Simulation summary

Experiment gives AlN (P63mc) a formation enthalpy of -76.5 kcal/mol (298 K). We ran HSE06+D3 on 3C-AlN and found that its ΔHf is -1.57 eV per atom. When Ba3Tb2P4S16 in Pbcn, #60 is calculated with optB88-vdW, the ΔHf is -1.28 eV per atom. We ran HSE06+D3 on double perovskite Sr2YbNbO6 and found that its theoretical smallest direct band-gap energy Eg,dir is 4.96 eV. We ran r2SCAN on TiCl4 in P2_1/c, #14 and found that its ΔHf is -1.84 eV per atom. When NiCl2 (R-3m) is measured, a = 3.478, c = 17.41 Å. We ran optB86b-vdW on CdCl2-type NiCl2 in R-3m, #166 and found that its cell parameter a is 3.450 Å and its c-axis lattice parameter is 16.947 Å. Experimentally, CaB6 (Pm-3m) has a bulk modulus of 170 GPa (powder, synchrotron XRD in a diamond anvil cell at room temperature). When CaB6 in Pm-3m, #221 is calculated with revPBE+D3, the B0 is 155 GPa. As measured, TbN (Fm-3m) has a bulk modulus of 176 GPa (high-pressure X-ray powder diffraction to 43 GPa). We ran B3LYP on TbN in Fm-3m, #225 and found that its B0 is 162 GPa. Experimentally, CaMgSi2O6 (C2/c) has a = 9.752, b = 8.926, c = 5.248 Å (powder XRD, on the paper's own axes). When diopside (CaMgSi2O6) in C2/c, #15 is calculated with LDA, the cell parameter a is 9.653 Å, the lattice constant b is 8.758 Å, the c-axis lattice parameter is 5.202 Å and the β is 105.75 °. When Ba2V2Te2O11 in P2_1/m, #11 is calculated with HSEsol, the theoretical Eg is 4.59 eV. When pyrochlore Yb2Ti2O7 is calculated with rVV10, the total magnetic moment per atom is 0.18 Bohr magnetons per atom. Measurements on NaBrO3 (P213) find a shear modulus of 16.69 GPa (cubic, single crystal, 300 K, Hill average of single-crystal constants, adiabatic, ultrasonic pulse), a Poisson's ratio of 0.265 (cubic, single crystal, 298 K, Hill average of single-crystal constants, adiabatic, ultrasonic pulse), a C11 of 54.5 GPa (cubic, single crystal, 298 K) and a C12 of 19.1 GPa (cubic, single crystal, 298 K). We ran vdW-DF-cx on NaBrO3 in P2_13, #198 and found that its shear modulus (isotropic average) is 17.8 GPa, its isotropic Young's modulus is 44.1 GPa, its isotropic Poisson ratio ν is 0.237, its second-order elastic constant C11 is 56.6 GPa, its second-order elastic constant C12 is 13.7 GPa and its second-order elastic constant C13 is 13.7 GPa. We ran LDA on KNb3O8 in Cmcm, #63 and found that its ΔHf is -2.91 eV per atom. Measurements on Li2ZnSnSe4 (Pc) find a = 6.685, b = 7.03 Å (single crystal, 296 K, single-crystal X-ray diffraction, on the paper's own axes). When wurtz-kesterite Li2ZnSnSe4 is calculated with vdW-DF-cx, the cell parameter a is 6.727 Å, the lattice constant b is 7.054 Å, the c-axis lattice parameter is 10.720 Å and the β is 128.84 °. We ran optB88-vdW on CoP3 skutterudite and found that its shear modulus (isotropic average) is 117 GPa, its isotropic Young's modulus is 275 GPa, its isotropic Poisson ratio ν is 0.181, its second-order elastic constant C11 is 311 GPa, its second-order elastic constant C12 is 60.1 GPa and its second-order elastic constant C13 is 60.1 GPa. We ran r²SCAN+D3 on kyawthuite (BiSbO4) and found that its theoretical Eg is 3.49 eV. When EuIr2Si2 (I4/mmm) is measured, the volume is 16.78 Å³/atom (diffraction). When EuIr2Si2 in I4/mmm is calculated with rVV10, the cell volume per atom is 17.6 Å3/atom. As measured, Cu2ZnGeSe4 (I-42m) has a volume of 21.73 Å³/atom (diffraction). We ran SCAN on stannite Cu2ZnGeSe4 in I-42m, #121 and found that its cell volume per atom is 21.6 Å3/atom. Experimentally, CdP4 (P21/c) has a band gap of 1.0 eV (monoclinic). We ran HSE06 with spin-orbit coupling on CdP4 in P2_1/c, #14 (on the r2SCAN structure) and found that its theoretical smallest direct band-gap energy Eg,dir is 1.21 eV. In the lab, Zr2InC (P63/mmc) shows a bulk modulus of 127 GPa (MAX phase). We ran HSE06 on Zr2InC MAX phase in P63/mmc and found that its B0 is 129 GPa. In experiments on CeIn3 (Pm-3m), the volume is 25.80 Å³/atom (diffraction). When CeIn3 in Pm-3m, #221 is calculated with PBE, the cell volume per atom is 26.2 Å3/atom. In the lab, InP (F-43m) shows a = 5.869 Å (sphalerite, 291.15 K). When zinc blende InP in F-43m, #216 is calculated with rev-vdW-DF2, the cell parameter a is 5.926 Å. We ran PBE on CoGa2O4 in Imma, #74 and found that its Co spin magnetic moment ms is 2.46 Bohr magnetons. When Ba2SmInTe5 (Cmc21) is measured, a = 4.535, b = 20.151, c = 14.086 Å (153 K, diffraction, on the paper's own axes). When Ba2SmInTe5 in Cmc2_1, #36 is calculated with optB86b-vdW, the cell parameter a is 4.569 Å, the lattice constant b is 20.225 Å and the c-axis lattice parameter is 14.094 Å. As measured, La2Zr2O7 (Fd-3m) has a = 10.868 Å (pyrochlore, powder, XRD Rietveld refinement). When La2Zr2O7 pyrochlore is calculated with BEEF-vdW, the cell parameter a is 10.896 Å. We ran DD-r²SCANH with spin-orbit coupling on Ba2B10O17 in P-1 (on the r2SCAN structure) and found that its theoretical Eg is 9.80 eV. We ran vdW-DF2 on 1T-CrTe2 in P-3m1, #164 and found that its Cr spin magnetic moment ms is 2.84 Bohr magnetons. We ran BLYP on β-MnS in F-43m and found that its ω_max(Γ) with LO-TO splitting is 304 cm-1 and its longitudinal optical phonon frequency at the Γ point is 304 cm-1. As measured, Cs2CdGe3Se8 (P212121) has a band gap of 2.49 eV (orthorhombic). We ran r²SCAN0 on Cs2CdGe3Se8 in P2_12_12_1, #19 (on the r2SCAN+rVV10 structure) and found that its theoretical Eg is 3.26 eV. Experiment gives SrMgF4 (P21) a volume of 13.31 Å³/atom (298 K, diffraction). When SrMgF4 in P2_1, #4 is calculated with optB86b-vdW, the cell volume per atom is 13.4 Å3/atom. Experimentally, CsLu7Se11 (Cmce) has a = 15.849, b = 13.858, c = 19.509 Å (293 K, diffraction, on the paper's own axes). When CsLu7Se11 in Cmce, #64 is calculated with BLYP, the cell parameter a is 16.400 Å, the lattice constant b is 14.219 Å and the c-axis lattice parameter is 20.031 Å. In the lab, WSi2 (I4/mmm) shows a formation enthalpy of -93.5 kJ/mol (298 K). We ran r2SCAN on tetragonal WSi2 in I4/mmm, #139 and found that its ΔHf is -0.30 eV per atom. We ran r²SCAN+rVV10 on GdPt2 in Fd-3m, #227 and found that its Gd spin magnetic moment ms is 7.10 Bohr magnetons.